At the r2SCAN level, tetragonal Ca4AsSeSCl in I-4m2 shows a volume of 25.2 Å³ per atom.

According to PET-MAD-S 1.6 (machine-learned potential), cubic FrSrF3 in Pm-3m has a volume of 22.3 Å³ per atom.

According to LDA, Ga2AlBSb4 in P-42m has a volume of 25.0 Å³ per atom.

According to r2SCAN, orthorhombic Ag4Al3 in Immm (-2% (001) biaxial strain) has a volume of 16.0 Å³ per atom.

According to PBEsol, T-YNbO4 has a volume of 12.1 Å³ per atom. In the lab, YNbO4 (C2/c) shows a volume of 12.36 Å³/atom (diffraction).

At the PBEsol level, GeO2 in Pna21 (-1% uniaxial strain along [100]) shows a volume of 15.5 Å³ per atom. Experimentally, unstrained GeO2 (P42/mnm) has a volume of 9.26 Å³/atom (diffraction).

According to BEEF-vdW, tetragonal ordered AlP0.25As0.25Sb0.5 in I-4 has a volume of 26.0 Å³ per atom.

According to SevenNet-0 (machine-learned potential), orthorhombic Au3NbSe2Te2 in Cmm2 has a volume of 31.2 Å³ per atom.

According to GFN1-xTB (tight binding), tetragonal PbGe9 in I-4m2 has a volume of 25.8 Å³ per atom.

At the PET-OMAD-S (machine-learned potential) level, Li4CaSb2 in R-3m shows a volume of 21.2 Å³ per atom.

At the CHGNet 0.3.0 (machine-learned potential) level, cubic FeCo2Ga in Fm-3m shows a volume of 11.7 Å³ per atom. As measured, it has a volume of 11.80 Å³/atom (diffraction).

According to N12, tetragonal Sc2CuAg2 in I4/mmm has a volume of 17.8 Å³ per atom.